| Compound | Symmetry | System | Theory | Remark | Result | experiment |
|---|---|---|---|---|---|---|
| zinc-blende SiGe | F4̄3m | - | HSEsol | - | calculated minimum vertical band gap 2.569 eV | - |
| Ti2AgAl3 | Cmmm | - | EAM (force field) | doubtful: it relaxed to a cell whose proportions differ from the given one's by over 8% | Hill-averaged shear modulus GH 20.73 GPa; polycrystalline Young's modulus (Hill) 56.56 GPa; VRH Poisson's ratio 0.364; vL (polycrystal) 4.635 km/s; vt (polycrystal) 2.140 km/s; θD from elastic constants 277.0 K | - |
| RbNaS | P4/nmm | -1% uniaxial strain along [001] | PBEsol | without LO-TO splitting | highest optical phonon frequency at Γ 223 1/cm | - |
| Al₃Rh₃Ni₂PdZn₃ | Imm2 | - | MACE-MPA-0 (machine-learned potential) | doubtful: the cell is unstable against strain in DFT | Hill-averaged shear modulus GH 58.38 GPa; polycrystalline Young's modulus (Hill) 157.0 GPa; VRH Poisson's ratio 0.344; vL (polycrystal) 5.411 km/s; vt (polycrystal) 2.637 km/s; θD from elastic constants 371.8 K | - |
| Hf₂GaC | R3̄m | - | SevenNet-l3i5 (machine-learned potential) | - | B0 127 GPa | - |
| InAl₃As₄ | P3m1 | - | PBEsol+SOC | - | average volume per atom 24 A^3/atom | - |
| Cu₄Cd₂SiGeS₈ | Pm | - | PBEsol | - | B0 82 GPa | - |
| BaLaAg₂Sn₂ | P3̄m1 | - | r2SCAN | - | directionally averaged bare plasma frequency 2.607 eV; ħω_p,ab 2.922 eV; c-axis Drude plasma frequency 1.819 eV; (ρλ)_avg over directions 34.64 10⁻¹⁶ Ω m²; in-plane ρλ product 28.53 10⁻¹⁶ Ω m²; ρλ along the c-axis 60.54 10⁻¹⁶ Ω m² | - |
| scheelite-type ScVO₄ | - | biaxially strained by +0.75% in the (001) plane | r2SCAN+D3(BJ) | without LO-TO splitting | highest optical phonon frequency at Γ 836 1/cm | unstrained ScVO4 (I41/a): highest zone-centre phonon 826.1 cm⁻¹ (powder, Raman) |
| PbGeSi₄ | P3m1 | - | LDA | - | electronic DOS in a window of about ±0.4 eV centered on the Fermi energy 0.158 states/eV per atom | - |
| Na₂HgSiS₃Se | Cm | at the lattice parameters of Ag₂HgSiS₃Se | evGW0@PBEsol | - | calculated minimum vertical band gap 3.008 eV | - |
| BaCuSb | P-6m2 | - | PET-OMAD-S (machine-learned potential) | - | Hill-averaged shear modulus GH 28.07 GPa; polycrystalline Young's modulus (Hill) 70.05 GPa; elastic stiffness constant C11 98.31 GPa; elastic stiffness constant C12 32.18 GPa; elastic stiffness constant C13 22.09 GPa; elastic stiffness constant C33 73.63 GPa | - |
| In2BP3 | I-4m2 | -1.2% biaxial strain in the (001) plane | AM05 | - | calculated minimum vertical band gap 0.286 eV | - |
| Li₆YLuSb₄ | C2/m | - | r2SCAN | - | mean distance between the antimony site and the 10 closest atoms 2.996 angstrom | - |
| Ca₂Os₂Ge₂C | C2/m | - | HSE06 | - | ΔEf -0.4 eV atom⁻¹ | - |
| HgSbAs | P3m1 | - | rev-vdW-DF2 | - | θD from elastic constants 142.4 K | - |
| SnSi2Ge3 | I-4m2 | -1% uniaxial strain along [001] | PBEsol | - | elastic strain energy 0.654 meV per atom; tension-positive uniaxial stress -0.877 GPa | - |
| YHBrI | P63mc | at 3 GPa | GW (G0W0@HSE06) | - | calculated E_gap 4.9 eV | - |
| Co₇Ag | Fm3̄m | at the lattice parameters of Co₇Cu | r2SCAN+rVV10 | - | magnetic moment 1.6 μB/atom | - |
| orthorhombic BaSi₂ | Pnma | biaxially strained by +0.8% in the (010) plane | PBEsol | doubtful | one-third of the trace of the high-frequency dielectric tensor 13.74; direction-averaged n(0) 3.707 | - |
| BaSr₂MgTe₄ | P2/m | - | PBEsol | - | ΔEf -1.4 eV atom⁻¹ | - |
| Mg4Bi2O | I4/mmm | - | HSE06 | without LO-TO splitting | highest optical phonon frequency at Γ 365 1/cm | - |
| Mo3NbN4 | I4/mmm | - | HISS | - | electronic DOS in a window of about ±0.2 eV centered on the Fermi energy 0.425 states/eV per atom | - |
| Ta₅Mo₃ | Im3̄m | - | MACE-MPA-0 (machine-learned potential) | - | ΔEf -0.1 eV atom⁻¹ | - |
| Ga₂AlB₂P₅ | R3m | - | r2SCAN | without LO-TO splitting | highest optical phonon frequency at Γ 759 1/cm | - |
| BaCuSn₃ | I4mm | - | AM05 | - | elastic stiffness constant C33 89.35 GPa; elastic stiffness constant C44 31.82 GPa; VRH Poisson's ratio 0.294; vL (polycrystal) 3.560 km/s; vt (polycrystal) 1.923 km/s; θD from elastic constants 214.4 K | - |
| BeZnGe₂As₄ | I4̄ | - | PBEsol | doubtful | εs 16 | - |
| Ge₃Si₇ | I4̄m2 | - | r2SCAN | - | lowest optical phonon frequency at Γ (imaginary shown as negative) 82.86 1/cm | - |
| In₆N₂P₃As | P3m1 | - | MACE-MPA-0 (machine-learned potential) | - | average volume per atom 23 A^3/atom | - |
| SrCuBr₄ | I4/mcm | - | HSE06 | - | maximum local spin moment 0.559 Bohr magnetons | - |
| ScZnGaSi | Pmmm | - | LDA | - | ΔEf -0.5 eV atom⁻¹ | - |
| CuInSiTe₃Se | P1 | - | PBEsol | - | hole effective mass mh* harmonically averaged over directions 0.202 m₀ | - |